Computed values

formula & space group & functional & volume [Å3/atom] & experiment \\
\hline
Ga2Si2Te5 & F-43m & PBE & 55.2 & - \\
Cs4Sn3Br12 & R-3m & r²SCAN+rVV10 & 36.7 & - \\
orthorhombic LaCoSn & No. 62 & r²SCAN & 23.2 & - \\
double perovskite Ba2FeMoO6 & Fm-3m & r²SCAN+U & 13.5 & volume = 13.13 Å³/atom (diffraction) \\
garnet-type Ca$_3$In$_2$Si$_3$O$_{12}$ & - & HSE06 & 11.8 & volume = 11.74 Å³/atom (diffraction) \\
CsV2OSe2 & P4/mmm & r²SCAN+rVV10 & 21.1 & - \\
tetragonal BaCd$_2$Sb$_2$ & No. 139 & HSEsol & 29.9 & - \\
Li3BaCuSe3 & R3m & r²SCAN+rVV10 & 21.3 & - \\